DFT results

Q: What does OFR2 give for ZnSe2 [Fm-3m]?
A: The V/N is 20.9 Å^3/atom.

Task: estimate the DFT-PBEsol result for Ba3IrO6 [C2/m] (-1.2% biaxial strain in the (010) plane).
Answer: V/N 16.3 Å^3/atom

Task: estimate the OFR2 result for Nb [Cccm].
Answer: V/N 18.1 Å^3/atom
In experiments on Nb (Im-3m), the volume is 17.98 Å³/atom (diffraction).

Task: estimate the SevenNet-l3i5 (machine-learned potential) result for Pb2HfSnO6 [P4/mmm].
Answer: V/N 14.2 Å^3/atom

Q: What does MACE-MPA-0 (machine-learned potential) give for In3Ga2Sb5 [I-4m2]?
A: The V/N is 33.5 Å^3/atom.

Q: What does DFT (LDA) give for C15Bi2O15W3 [P-1] (at 2 GPa) (remark: doubtful: the cell isn't fully relaxed)?
A: The V/N is 13.9 Å^3/atom.
Experimentally, C15Bi2O15W3 (P-1) at ambient pressure has a volume of 17.61 Å³/atom (diffraction).

Task: estimate the HSE06+D3 result for CO2 [Pa-3] (+1.5% uniaxial strain along [110]).
Answer: V/N 15.4 Å^3/atom
As measured, unstrained CO2 (Pa-3) has a volume of 14.82 Å³/atom (150 K, diffraction).

Task: estimate the rev-vdW-DF2 result for ZnTeSe2 [C2/m].
Answer: V/N 24.0 Å^3/atom

Q: What does DFT (r2SCAN) give for HfTa4Mo [Amm2]?
A: The V/N is 18.2 Å^3/atom.

Q: What does r2SCAN+SOC give for Sr2PtAuZn12 [I4/mmm]?
A: The V/N is 19.1 Å^3/atom.

Q: What does DFT-PBEsol give for Ag2SnSiTe4 [Ama2]?
A: The V/N is 32.2 Å^3/atom.

Q: What does DFT-PBEsol give for MnS [P63mc] (remark: not the ground state)?
A: The V/N is 21.2 Å^3/atom.
As measured, MnS (F-43m) has a volume of 21.95 Å³/atom (diffraction).

Task: estimate the SevenNet-0 (machine-learned potential) result for NaCuHgSnTe4 [I-4].
Answer: V/N 35.1 Å^3/atom

Q: What does PET-OMat-S (machine-learned potential) give for RbTlZn2Sb2 [P-3m1]?
A: The V/N is 32.8 Å^3/atom.

Q: What does DFT-PBEsol give for GaAlN2 [Cm]?
A: The V/N is 10.9 Å^3/atom.

Task: estimate the DFT (r2SCAN) result for BaSiS3 [C2/m].
Answer: V/N 25.4 Å^3/atom

Q: What does PET-MAD-S 1.6 (machine-learned potential) give for ZrAuF6 [Fm-3m]?
A: The V/N is 19.5 Å^3/atom.

Task: estimate the PET-OMat-S (machine-learned potential) result for ScMnC2 [P4/nmm].
Answer: V/N 10.4 Å^3/atom

Task: estimate the DFT (r2SCAN) result for RhCu5 [R32].
Answer: V/N 12.0 Å^3/atom

Q: What does DFT-PBEsol give for Ni2Pt7 [Fmmm]?
A: The V/N is 14.1 Å^3/atom.

Task: estimate the DFT-PBEsol result for MoCr2Ge [Ama2] (-2% biaxial strain in the (010) plane).
Answer: V/N 12.5 Å^3/atom

Q: What does mBEEF give for NiAs-type AlAs [P63/mmc]?
A: The V/N is 17.8 Å^3/atom.
In the lab, AlAs (F-43m) shows a volume of 22.67 Å³/atom (diffraction).

Q: What does hybrid DFT (HSE06) give for GeSnO3 [R3m] (remark: doubtful: two programs disagree under PBEsol)?
A: The V/N is 13.6 Å^3/atom.

Task: estimate the DFT-PBEsol result for α-NbO2 (+0.5% biaxial strain in the (001) plane).
Answer: V/N 11.7 Å^3/atom
As measured, unstrained NbO2 (I41/a) has a volume of 11.71 Å³/atom (diffraction).